GGA-PBEsol run on In3BN2P2 (P-4m2), +1.5% biaxial strain in the (001) plane finished: average DOS within approximately ±0.2 eV of the Fermi level = 0.107 states/eV per atom, E_strain = 3.410 meV/atom, average in-plane stress (tensile positive) = 2.181 GPa
LDA run on CdZnTe2 (Pmm2), +2% biaxial strain in the (001) plane, other dimensions held finished: E_strain = 7.621 meV/atom, average in-plane stress (tensile positive) = 1.939 GPa
PET-OMAD-S (machine-learned potential) run on Al5Cu4Rh (P4/m, No. 83) (remark: doubtful: it relaxed to a cell whose proportions differ from the given one's by over 8%) finished: atomic volume = 13.0 Å³/atom
r²SCAN run on ordered W0.75Mo0.25C (Amm2, No. 38) finished: atomic volume = 10.4 Å³/atom
AM05 run on As2BaO11Ta2 (R-3m, No. 166), -2.4% biaxial strain in the (11-20) plane finished: theoretical direct gap Eg,dir = 2.747 eV
SOGGA run on FrBiBr6 (R-3) finished: atomic volume = 34.8 Å³/atom
MACE-MPA-0 (machine-learned potential) run on K2GaAlO4 (P2/m) finished: formation energy = -2.13 eV atom⁻¹
HSEsol run on GeSi2 (I41/amd, No. 141), +1.6% biaxial strain in the (001) plane finished: theoretical E_gap = 0.73 eV
LAK run on In2Al2PSb3 (R3m) finished: average DOS within approximately ±0.2 eV of the Fermi level = 0.028 states/eV per atom
r2SCAN+rVV10 run on SSeW (R3m, No. 160), at 4 GPa finished: atomic volume = 18.1 Å³/atom
TPSS run on CuPt2Zn (P4/mmm, No. 123) finished: formation energy = -0.38 eV atom⁻¹
LDA run on As3B3InSb (Pm, No. 6) (remark: doubtful: it includes the strain energy of another functional's geometry) finished: formation energy = 0.24 eV atom⁻¹
WC run on ordered Mg0.75Hg0.25O (P-43m, No. 215) finished: lowest zone-centre optic mode frequency (negative when imaginary) = 91.86 1/cm
WC run on ordered Si0.125Ge0.875 (I-42m, No. 121) (remark: doubtful: it includes the strain energy of another functional's geometry) finished: formation energy = 0.01 eV atom⁻¹
HISS run on HfNiRhSn (F-43m, No. 216) finished: compression modulus = 191 GPa
HSE06 run on diamond cubic Pb finished: atomic volume = 41.7 Å³/atom; vs experimental value: Pb (Fm-3m): volume = 30.32 Å³/atom (diffraction)